First-principles data

We ran PET-OMat-S (machine-learned potential) on TiIn3C3 (P6_3/mmc) and found that its shear modulus (Hill average) is 29.39 GPa, its Young's modulus (Hill average) is 80.03 GPa, its elastic constant C11 is 189.1 GPa, its elastic constant C12 is 123.4 GPa, its elastic constant C13 is 57.08 GPa and its elastic constant C33 is 99.03 GPa.

We ran SG4 on Li2CdSiSe2Te2 (Fmm2) and found that its shear modulus (Hill average) is 11.54 GPa, its Young's modulus (Hill average) is 30.89 GPa, its Poisson's ratio (Hill average) is 0.339, its longitudinal speed of sound in a polycrystal is 3.251 km/s and its transverse speed of sound in a polycrystal is 1.606 km/s.

We ran LDA on KTaO3 (Pm-3m) and found that its shear modulus (Hill average) is 133.8 GPa, its Young's modulus (Hill average) is 333.4 GPa, its elastic constant C11 is 491.1 GPa, its elastic constant C12 is 82.11 GPa and its elastic constant C44 is 100.1 GPa. Measurements on KTaO3 (Pm-3m) find a shear modulus of 124 GPa, a Young's modulus of 316 GPa, a C11 of 434.4 GPa (cubic perovskite, single crystal, Brillouin scattering), a C12 of 103 GPa (cubic, single crystal, 298 K) and a C44 of 109 GPa (at room temperature).

We ran PET-OMat-S (machine-learned potential) on BaZn2Si (P6_3/mmc) and found that its shear modulus (Hill average) is 11.18 GPa, its Young's modulus (Hill average) is 30.56 GPa, its energy relative to the R3m structure is 19.89 meV/atom, its Poisson's ratio (Hill average) is 0.366, its longitudinal speed of sound in a polycrystal is 3.232 km/s and its transverse speed of sound in a polycrystal is 1.484 km/s.

We ran PET-OMAD-S (machine-learned potential) on Cd2Sn2HgTe5 (Cm) and found that its shear modulus (Hill average) is 20.01 GPa, its Young's modulus (Hill average) is 53.04 GPa, its Poisson's ratio (Hill average) is 0.326, its longitudinal speed of sound in a polycrystal is 3.184 km/s, its transverse speed of sound in a polycrystal is 1.620 km/s and its elastic Debye temperature is 177.3 K.

When Pt3AgGa2 (P4/mmm) is calculated with PET-OMAD-S (machine-learned potential), the shear modulus (Hill average) is 45.50 GPa, the Young's modulus (Hill average) is 125.8 GPa, the elastic constant C11 is 251.3 GPa, the elastic constant C12 is 139.2 GPa, the elastic constant C13 is 154.0 GPa and the elastic constant C33 is 212.3 GPa.

When Ca2VRh3 (R-3m) is calculated with SevenNet-0 (machine-learned potential), the shear modulus (Hill average) is 26.62 GPa, the Young's modulus (Hill average) is 74.04 GPa, the elastic constant C11 is 151.0 GPa, the elastic constant C12 is 83.73 GPa, the elastic constant C13 is 91.62 GPa and the elastic constant C33 is 193.0 GPa.

We ran PET-OMAD-S (machine-learned potential) on SnSi5C2 (Pmm2) and found that its shear modulus (Hill average) is 51.22 GPa, its Young's modulus (Hill average) is 132.9 GPa, its Poisson's ratio (Hill average) is 0.297, its longitudinal speed of sound in a polycrystal is 6.623 km/s, its transverse speed of sound in a polycrystal is 3.557 km/s and its elastic Debye temperature is 484.7 K.

When Y2O (P-3m1) is calculated with SevenNet-l3i5 (machine-learned potential), the shear modulus (Hill average) is 45.47 GPa, the Young's modulus (Hill average) is 115.3 GPa, the elastic constant C11 is 122.8 GPa, the elastic constant C12 is 39.22 GPa, the elastic constant C13 is 55.50 GPa and the elastic constant C33 is 241.4 GPa.

We ran MEAM (force field) on V8Ni (I4/mmm) and found that its shear modulus (Hill average) is 63.80 GPa, its Young's modulus (Hill average) is 170.1 GPa, its elastic constant C11 is 241.0 GPa, its elastic constant C12 is 145.7 GPa, its elastic constant C13 is 125.8 GPa and its elastic constant C33 is 253.3 GPa.

We ran PET-MAD-S 1.6 (machine-learned potential) on Mg2Al6N (Fm-3m) (remark: doubtful: the cell is unstable against strain in DFT) and found that its shear modulus (Hill average) is 6.95 GPa, its Young's modulus (Hill average) is 20.13 GPa, its elastic constant C11 is 70.16 GPa, its elastic constant C12 is 63.00 GPa, its elastic constant C44 is 10.81 GPa and its Poisson's ratio (Hill average) is 0.449.

We ran r²SCAN on CsKS (Pnma) (in the RbKS lattice) and found that its shear modulus (Hill average) is 10.81 GPa, its Young's modulus (Hill average) is 28.63 GPa, its Poisson's ratio (Hill average) is 0.325, its longitudinal speed of sound in a polycrystal is 3.463 km/s and its transverse speed of sound in a polycrystal is 1.764 km/s.

We ran GFN1-xTB (tight binding) on TaSi4C5 (P3m1) (remark: doubtful: the cell is unstable against strain in DFT) and found that its shear modulus (Hill average) is 97.75 GPa, its Young's modulus (Hill average) is 249.2 GPa, its elastic constant C11 is 343.6 GPa, its elastic constant C12 is 119.5 GPa, its elastic constant C13 is 87.73 GPa and its elastic constant C33 is 383.0 GPa.

We ran MACE-MPA-0 (machine-learned potential) on V2Rh3Pt (Cmmm) and found that its shear modulus (Hill average) is 113.6 GPa, its Young's modulus (Hill average) is 293.9 GPa, its Poisson's ratio (Hill average) is 0.294, its longitudinal speed of sound in a polycrystal is 5.730 km/s, its transverse speed of sound in a polycrystal is 3.097 km/s and its elastic Debye temperature is 425.4 K.

We ran GGA-PBEsol on RbK4CuAs2 (R-3m) (in the RbK4CuSb2 lattice) and found that its shear modulus (Hill average) is 4.05 GPa, its Young's modulus (Hill average) is 10.33 GPa, its elastic constant C11 is 20.52 GPa, its elastic constant C12 is 9.04 GPa and its elastic constant C13 is 3.22 GPa.

We ran PET-OMat-S (machine-learned potential) on NbNi7 (P-6m2) and found that its shear modulus (Hill average) is 75.88 GPa, its Young's modulus (Hill average) is 202.5 GPa, its elastic constant C11 is 316.6 GPa, its elastic constant C12 is 164.3 GPa, its elastic constant C13 is 129.0 GPa and its elastic constant C33 is 351.2 GPa.

We ran MACE-MPA-0 (machine-learned potential) on Sc3CoPt2 (P4/mmm) and found that its shear modulus (Hill average) is 47.38 GPa, its Young's modulus (Hill average) is 126.9 GPa, its elastic constant C11 is 176.5 GPa, its elastic constant C12 is 100.0 GPa, its elastic constant C13 is 112.0 GPa and its elastic constant C33 is 189.1 GPa.

We ran MACE-MPA-0 (machine-learned potential) on Zr2FeSi2 (C2/m) and found that its shear modulus (Hill average) is 89.66 GPa, its Young's modulus (Hill average) is 222.8 GPa, its Poisson's ratio (Hill average) is 0.243, its longitudinal speed of sound in a polycrystal is 6.576 km/s, its transverse speed of sound in a polycrystal is 3.833 km/s and its elastic Debye temperature is 502.1 K.

We ran PET-OMat-S (machine-learned potential) on Nb2TaC2 (C2/c) and found that its shear modulus (Hill average) is 135.9 GPa, its Young's modulus (Hill average) is 340.3 GPa, its Poisson's ratio (Hill average) is 0.252, its longitudinal speed of sound in a polycrystal is 6.474 km/s, its transverse speed of sound in a polycrystal is 3.729 km/s and its elastic Debye temperature is 520.6 K.

When U2Cu4Sb5 (I4/mmm) is calculated with PET-OMat-S (machine-learned potential), the shear modulus (Hill average) is 31.89 GPa, the Young's modulus (Hill average) is 84.11 GPa, the elastic constant C11 is 127.8 GPa, the elastic constant C12 is 62.63 GPa, the elastic constant C13 is 56.26 GPa and the elastic constant C33 is 98.17 GPa.

When ordered Hg0.75Zn0.25S (Amm2) is calculated with PET-OMAD-S (machine-learned potential), the shear modulus (Hill average) is 18.11 GPa, the Young's modulus (Hill average) is 49.47 GPa, the Poisson's ratio (Hill average) is 0.366, the longitudinal speed of sound in a polycrystal is 3.506 km/s, the transverse speed of sound in a polycrystal is 1.611 km/s and the elastic Debye temperature is 188.2 K.

We ran PET-OMat-S (machine-learned potential) on UIn (P4/mmm) and found that its shear modulus (Hill average) is 47.07 GPa, its Young's modulus (Hill average) is 112.7 GPa, its elastic constant C11 is 119.1 GPa, its elastic constant C12 is 19.27 GPa, its elastic constant C13 is 34.50 GPa and its elastic constant C33 is 149.5 GPa.

We ran SevenNet-0+D3(BJ) (machine-learned potential) on ordered GaAs0.2Sb0.8 (I-4) and found that its shear modulus (Hill average) is 17.06 GPa, its Young's modulus (Hill average) is 45.92 GPa, its elastic constant C11 is 68.96 GPa, its elastic constant C12 is 37.65 GPa, its elastic constant C13 is 41.24 GPa and its elastic constant C33 is 67.97 GPa.

When Cs2PdS2 (Immm) is calculated with SevenNet-l3i5+D3(BJ) (machine-learned potential), the shear modulus (Hill average) is 15.81 GPa, the Young's modulus (Hill average) is 41.26 GPa, the Poisson's ratio (Hill average) is 0.305, the longitudinal speed of sound in a polycrystal is 3.347 km/s, the transverse speed of sound in a polycrystal is 1.773 km/s and the elastic Debye temperature is 192.4 K.

When CdZrF6 (R-3) is calculated with r²SCAN (remark: doubtful: the cell is unstable against strain in DFT), the shear modulus (Hill average) is 10.86 GPa, the Young's modulus (Hill average) is 19.49 GPa, the elastic constant C11 is 18.89 GPa, the elastic constant C12 is -12.91 GPa, the elastic constant C13 is 8.33 GPa and the elastic constant C33 is 36.25 GPa.

When Sc5HfAu4 (P4/mmm) is calculated with PET-OMat-S (machine-learned potential), the shear modulus (Hill average) is 33.39 GPa, the Young's modulus (Hill average) is 89.59 GPa, the elastic constant C11 is 124.8 GPa, the elastic constant C12 is 74.86 GPa, the elastic constant C13 is 83.92 GPa and the elastic constant C33 is 114.1 GPa.

When Ba2Al2O5 (P4/mmm) (under 20 GPa) is calculated with GGA-PBEsol, the shear modulus (Hill average) is 107.1 GPa, the Young's modulus (Hill average) is 276.7 GPa, the elastic constant C11 is 325.9 GPa, the elastic constant C12 is 226.2 GPa and the elastic constant C13 is 136.0 GPa.

We ran PET-OMat-S (machine-learned potential) on LaPd3Ge (Imma) and found that its shear modulus (Hill average) is 24.46 GPa, its Young's modulus (Hill average) is 67.19 GPa, its Poisson's ratio (Hill average) is 0.373, its longitudinal speed of sound in a polycrystal is 3.748 km/s, its transverse speed of sound in a polycrystal is 1.685 km/s and its elastic Debye temperature is 206.9 K.

When Al3BAs4 (Cm) is calculated with SevenNet-l3i5+D3(BJ) (machine-learned potential), the shear modulus (Hill average) is 33.54 GPa, the Young's modulus (Hill average) is 86.57 GPa, the Poisson's ratio (Hill average) is 0.291, the Vickers hardness (empirical estimate) is 5.064 GPa, the longitudinal speed of sound in a polycrystal is 5.328 km/s and the transverse speed of sound in a polycrystal is 2.895 km/s.

When TiZrBi (P4/nmm) is calculated with PET-OMat-S (machine-learned potential) (remark: doubtful: the cell is unstable against strain in DFT), the shear modulus (Hill average) is 20.03 GPa, the Young's modulus (Hill average) is 55.43 GPa, the elastic constant C11 is 92.79 GPa, the elastic constant C12 is 81.21 GPa, the elastic constant C13 is 45.68 GPa and the elastic constant C33 is 195.2 GPa.

We ran SevenNet-l3i5 (machine-learned potential) on Cr8Pt (I4/mmm) (in the V8Pt lattice) and found that its shear modulus (Hill average) is 28.99 GPa, its Young's modulus (Hill average) is 80.31 GPa, its elastic constant C11 is 173.5 GPa, its elastic constant C12 is 107.2 GPa, its elastic constant C13 is 90.09 GPa and its elastic constant C33 is 138.8 GPa.

When CdB2C8N8 (P-3m1) is calculated with PET-MAD-S 1.6+D3(BJ) (machine-learned potential), the shear modulus (Hill average) is 8.32 GPa, the Young's modulus (Hill average) is 21.19 GPa, the elastic constant C11 is 31.30 GPa, the elastic constant C12 is 11.31 GPa, the elastic constant C13 is 7.29 GPa and the elastic constant C33 is 26.54 GPa.